First-principles data

[r2SCAN+rVV10] NiPS3 (C2/m): mass density = 3.33 g/cc, ΔE vs. competing phases = -63 meV per atom, cohesive energy (E_coh) = 3.96 eV/atom
[r2SCAN meta-GGA] NaVO(PO4) (Cc): current spin polarization along the optimal direction = 0.0 %, largest altermagnetic band splitting = 0.00 eV, avg. altermagnetic splitting ΔE_avg = 0.000 eV, stabilization energy of the best altermagnetic state over the best non-altermagnetic state = -4.8 meV per magnetic atom
[HSE06 hybrid DFT] MgPtO3 (P6322): average volume per atom = 11.4 Å³/atom
[r2SCAN meta-GGA] Tl2TeI6 (P2_1/c): average volume per atom = 42.4 Å³/atom; vs experiment: volume = 40.12 Å³/atom (diffraction)
[GGA-PBE] K3BiS4 (I-43m): net magnetic moment μ = 0.00 μB per atom
[r2SCAN+D4] P2BrCl7 (Cm): mass density = 2.18 g/cc, ΔE vs. competing phases = 34 meV per atom
[HSE06 hybrid DFT] CsRaBiThO6 (F-43m): calculated direct band gap = 3.26 eV
[HSE06 with spin-orbit coupling] SrCaPb (F-43m): CBM spin splitting (HSE06) = 1 meV, HSE06 conduction-band-edge Rashba constant = 0.10 eV Å, single-axis share of the spin texture at the conduction band minimum in HSE06 = 50 %, overall weight of one spin axis in the CB-edge spin texture with the HSE06 hybrid functional = 33 %
[r2SCAN meta-GGA] ThRhH6 (P-6): net magnetic moment μ = 0.00 μB per atom
[r2SCAN meta-GGA] Cu2FeVO4 (P2_1/m): calculated direct band gap = 0.45 eV
[a learned potential, on a structure that the potential relaxed and DFT didn't] Li4SbO5 (P-1): volume of the MLFF-optimized structure without DFT optimization = 9.99 Å³/atom, MLIP formation energy (MLIP-relaxed structure, no DFT relaxation) = -1.960 eV/atom, machine-learned force field energy above the hull of competing phases (MLFF-optimised geometry, not optimised by DFT) = 71 meV per atom
[r2SCAN meta-GGA] K2NiF4-type SrLaCoO4 (I4mm): net magnetic moment μ = 0.29 μB per atom
[GGA-PBE] LaSCl (P2_1/c): net magnetic moment μ = 0.00 μB per atom
[r2SCAN+U+V (U and V by linear response)] NaTiCl3 (Fddd), element: Ti: E_g (r2SCAN+U+V) = 4.76 eV
[r2SCAN+rVV10] HfSnS3 (Pnma): average voltage vs. Li down to 0.05 V = 0.92 V, specific capacity for lithium down to 0.05 V = 664 mAh/g, ΔV/V (Li half-cell, discharged to 0.05 V) = 109 %
[r2SCAN meta-GGA] Rb3EuO3 (C2/m) (remark: the magnetic order is undecided): net magnetic moment μ = 0.86 μB per atom